First-principles data

HISS+SOC predicts that C4H4GaI3N2 (P-1) (-3.6% biaxial strain in the (010) plane, other dimensions held) has a calculated smallest direct gap of 3.490 eV.
optB86b-vdW gives tetragonal CrFe$_{2}$Co (I$\bar{4}$m2) a density of states within about 0.2 eV of the Fermi level of 1.240 states/eV per atom, a mean Fermi velocity of 2.608 10⁵ m/s, a spin polarisation near the Fermi level of -9.13 % and a largest spin moment on one atom of 0.631 μB.
vdW-DF2 gives hexagonal TiPt$_{7}$ (P$\bar{6}$m2) a density of states within about 0.2 eV of the Fermi level of 1.183 states/eV per atom.
MS0 gives trigonal Ag$_{3}$In$_{2}$ (P$\bar{3}$m1) a density of states within about 0.2 eV of the Fermi level of 0.252 states/eV per atom.
DFT (r2SCAN) predicts that hexagonal Re$_{2}$GaC (P$\bar{6}$m2) has a volume of 12 Å³ per atom.
hybrid DFT (HSE06) gives Pb3TeSeI2 (#8) a density of 6.498 g/cm³, a mean distance to the nearest neighbour of 3.064 Å, a lattice constant a of 14.94 Å, a lattice constant b of 4.515 Å, a lattice constant c of 8.322 Å and a β of the conventional cell of 99.96 °.
DFT (LDA) gives YFeGa (P4/nmm) a reflectance at 589 nm of 44.08 %, a refractive index at 589 nm of 2.705, an extinction coefficient at 589 nm of 2.371, a refractive index at 193 nm of 1.976 and an extinction coefficient at 193 nm of 1.428.
AM05 predicts that Hf4Pd3Au (Pm) has a density of states within about 0.2 eV of the Fermi level of 0.929 states/eV per atom.
GFN1-xTB (tight binding) predicts that tetragonal SiGe$_{4}$C$_{3}$ (I$\bar{4}$2m) (+4.5% biaxial strain in the (100) plane) has a volume of 16 Å³ per atom.
HSE03 gives hcp Li (P63/mmc) a volume of 20 Å³ per atom. As measured, Li (P63/mmc) has a volume of 21.34 Å³/atom (78 K, diffraction).
BEEF-vdW gives cubic ZnAg$_{7}$ (Fm$\bar{3}$m) a bulk modulus of 76 GPa.
MACE-MPA-0 (machine-learned potential) predicts that Sc2FeGa4Sn2 (I4/mmm) has a formation energy of -0.4 eV per atom.
WC gives tetragonal Au$_{3}$Bi (I4/mmm) a calculated band gap of 0.0 eV.
BLYP gives monoclinic Ge$_{2}$Te$_{5}$ (C2/m) a calculated smallest direct gap of 0.397 eV.
SevenNet-l3i5 (machine-learned potential) predicts that tetragonal PdAu$_{4}$Ag$_{3}$ (I4/mmm) (+2.4% biaxial strain in the (001) plane) has an energy relative to the unstrained cell of 4.619 meV/atom and a mean in-plane stress, positive in tension of 1.594 GPa.
PBEsol+DMFT predicts that Pt2FeCr (#59) has a largest lasting moment of a d shell in the paramagnet of 2.041 μB and a largest instantaneous moment of a d shell of 2.582 μB.
DFT (r2SCAN) gives V5Ru4Ir (P4/mmm) a volume of 14 Å³ per atom.
DD-r²SCANH gives monoclinic Pb$_{2}$HgS$_{2}$I$_{2}$ (C2/m) a calculated band gap of 3.0 eV.
PET-OMat-S (machine-learned potential) gives tetragonal Hf$_{4}$ZrNi$_{5}$ (P4/mmm) a formation energy of -0.4 eV per atom.
MACE-MPA-0 (machine-learned potential) predicts that In3BNAs3 (R3m) has a lowest optical phonon at the zone centre (negative if imaginary) of -333.3 cm⁻¹.
DFT-PBEsol gives Sr2Ca2Sb2S (I4/mmm) a lowest optical phonon at the zone centre (negative if imaginary) of 50.30 cm⁻¹.
DFT (LDA) gives rhombohedral CuSiAsS (R3m) a formation energy of -0.3 eV per atom.
DFT (r2SCAN) predicts that orthorhombic K$_{2}$PdS$_{2}$ (Cmc2$_{1}$) has an electron effective mass of 0.80 electron masses.
AM05 gives monoclinic Cd$_{6}$S$_{2}$SeTe$_{3}$ (Cm) (remark: without LO-TO splitting) a highest zone-center phonon of 266 cm⁻¹.
DFT (r2SCAN) gives Ca2GeO4 (P21/c) an electron effective mass of 0.44 electron masses.
DFT (r2SCAN) predicts that orthorhombic MnFe$_{2}$Pb$_{3}$ (Cmmm) has a calculated band gap of 0.0 eV.
hybrid DFT (HSE06) predicts that rhombohedral MgMn$_{4}$SeTe$_{4}$ (R3m) has a magnetic moment of 2.0 μB per atom.
DFT (LDA) predicts that cubic ScNi$_{2}$ (Fd$\bar{3}$m) (-1% uniaxial strain along [001]) has a density of states within about 0.2 eV of the Fermi level of 0.719 states/eV per atom.
DFT-PBEsol predicts that LaYO2Te (I4mm) has a lowest optical phonon at the zone centre (negative if imaginary) of 73.88 cm⁻¹, a mean electronic relative permittivity of 7.231, a long-wavelength refractive index (mean over directions) of 2.689 and a birefringence (extraordinary less ordinary index) of -0.308.
DFT (LDA) predicts that FeCo2Ga3 (P4/mmm) has a volume of 11 Å³ per atom.
DFT-PBEsol gives SrGe2Te3 (P-3m1) a hole mass (harmonic mean over directions) of 0.238 m_e, a shear modulus (Hill average) of 32.29 GPa, a Young's modulus (Hill average) of 79.14 GPa, an elastic constant C11 of 86.48 GPa and an elastic constant C12 of 17.56 GPa.
DFT (r2SCAN) predicts that CrRuGa (P3m1) has a density of 9.016 g/cm³, a mean distance to the nearest neighbour of 2.580 Å, a lattice constant a of 4.244 Å, a lattice constant c of 5.261 Å and a mean distance from the Ru site to its 14 nearest neighbours of 2.788 Å.